Calculated properties

Q: What does LDA give for barium trisulfide in P-42_1m?
A: The calculated smallest direct gap is 1.315 eV.
When BaS3 (P-421m) is measured, the optical gap is 2.6 eV (give or take 0.1, at room temperature, from a Tauc plot of transmittance, on a polycrystalline film).

Q: What does r2SCAN give for InGa2Al3N6 in P3m1 (remark: without LO-TO splitting)?
A: The highest zone-center phonon is 838 cm-1.

Task: estimate the vdW-DF-cx result for 1T-titanium disulphide (remark: without LO-TO splitting).
Answer: highest zone-center phonon 375 cm-1

Task: estimate the MACE-MPA-0 (machine-learned potential) result for Ti3RuAl3Sn2 in P-62m.
Answer: elastic constant C44 57.84 GPa, Poisson's ratio (Hill average) 0.333, longitudinal speed of sound in a polycrystal 5.120 km/s, transverse speed of sound in a polycrystal 2.563 km/s and elastic Debye temperature 327.8 K